Simulation summary

Sc4Hf3Zr3Co4 [P-1, triclinic] by PET-OMat-S (machine-learned potential) => bulk modulus B 88 GPa
VPd3 [P6_3/mmc, hexagonal] by SevenNet-l3i5 (machine-learned potential) => bulk modulus B 170 GPa [observed: VPd3 (I4/mmm): bulk modulus = 180.3 GPa (ultrasonic sound velocities at 10 MHz)]
Pt4NiPd3Au4Ga4 [I4mm, tetragonal] by PET-OMat-S (machine-learned potential) => bulk modulus B 159 GPa
RbKMgH4 [I4mm, tetragonal] by DFT-PBEsol => bulk modulus B 22 GPa
BaSr3O3 [R3m, rhombohedral] by DFT-PBEsol => bulk modulus B 41 GPa
Zr4TaNbSi4 [P4/m, tetragonal] by DFT-PBEsol => bulk modulus B 165 GPa
Ti4CuNiAl6 [P-3m1, trigonal] by DFT-PBEsol => bulk modulus B 130 GPa
AuCu2Sn4 [R-3m, rhombohedral] by DFT-PBEsol => bulk modulus B 84 GPa
PbBrI [P-62m] by PET-OMat-S+D3(BJ) (machine-learned potential) => bulk modulus B 37 GPa
Ti2WCr3 [P4/mmm, tetragonal] by DFT-r2SCAN => bulk modulus B 155 GPa
PdAu2Sn2Sb2 [C2/m, monoclinic] by PET-OMat-S (machine-learned potential) => bulk modulus B 72 GPa
Sc4Rh3Cu [P4/mmm, tetragonal] by DFT-PBEsol => bulk modulus B 134 GPa
PdSnTeSe3 [P21] by PET-MAD-S 1.6 (machine-learned potential) => bulk modulus B 20 GPa
Ag2Al2STe3 [C2] by DFT-r2SCAN => bulk modulus B 50 GPa
Li6Be3SiGe2 [Imm2, orthorhombic] by DFT-r2SCAN => bulk modulus B 63 GPa
GaS [C2/m] by rev-vdW-DF2 => bulk modulus B 34 GPa [observed: GaS (P63/mmc): bulk modulus = 37 GPa]